compound	space group	theory	volume per atom [Å^3/atom]	experiment
Tl2SnCl6	Fm-3m	DFT-r2SCAN	28.0	volume 27.53 Å³/atom (diffraction)
Sc₅Pt₄Ge₆	Immm, #71	DFT-r2SCAN	17.5	-
Hf2ZrO	Cc	DFT (LDA)	16.5	-
Sm₂Pd₄Ga₃	C2/m, #12	DFT-r2SCAN	18.4	-